DFT results

## HfTa$_{2}$WO$_{10}$ (space group P4mm), under +5.4% shear between [110] and [001]
CHGNet 0.3.0 (machine-learned potential) results
remark: without LO-TO splitting
ω$_{max}$(Γ): 957 cm^-1

## HgGa4Sb4Te (space group R3m), +2% uniaxial strain along [11-20], other dimensions held
PET-OMat-S (machine-learned potential) results
remark: without LO-TO splitting
ω$_{max}$(Γ): 204 cm^-1

## Ge$_{2}$BiSbSe$_{5}$ (space group Cm), under uniaxial strain of -1% in the [100] direction
SevenNet-0 (machine-learned potential) results
remark: without LO-TO splitting
ω$_{max}$(Γ): 173 cm^-1

## ZrMo$_{2}$SiC$_{4}$ (space group P3m1)
hybrid DFT (HSE06) results
remark: without LO-TO splitting
ω$_{max}$(Γ): 775 cm^-1

## Pb$_{4}$Cd$_{2}$Se$_{5}$Te (space group P$\bar{3}$m1), under biaxial strain of +0.75% in the (0001) plane
DFT-PBEsol results
remark: without LO-TO splitting
ω$_{max}$(Γ): 150 cm^-1

## rhombohedral WS$_{2}$, under +4.5% shear between [11$\bar{2}$0] and [0001]
rVV10 results
remark: without LO-TO splitting
ω$_{max}$(Γ): 412 cm^-1
lab value: WS2 (P63/mmc): highest zone-centre phonon 438 cm⁻¹ (at 300 K, by infrared reflectance, on a pressed pellet)

## GeS$_{2}$ (space group P3$_{1}$21)
optB88-vdW results
remark: without LO-TO splitting
ω$_{max}$(Γ): 373 cm^-1

## HgZn$_{3}$S$_{4}$ (space group Cm), at a pressure of 1 GPa
hybrid DFT (HSE06) results
remark: without LO-TO splitting
ω$_{max}$(Γ): 335 cm^-1

## CrRu$_{2}$Zn (space group Fm$\bar{3}$m), at a pressure of 10 GPa
hybrid DFT (HSE06) results
remark: without LO-TO splitting
ω$_{max}$(Γ): 269 cm^-1

## MgY2N (space group P63/mmc)
PET-OMat-S (machine-learned potential) results
remark: without LO-TO splitting
ω$_{max}$(Γ): 375 cm^-1

## CdAlBiS (space group R3m)
DFT-PBEsol results
remark: without LO-TO splitting
ω$_{max}$(Γ): 397 cm^-1

## Ag$_{2}$MnSnSe$_{4}$ (space group I$\bar{4}$2m)
DFT-PBEsol results
remark: without LO-TO splitting
ω$_{max}$(Γ): 224 cm^-1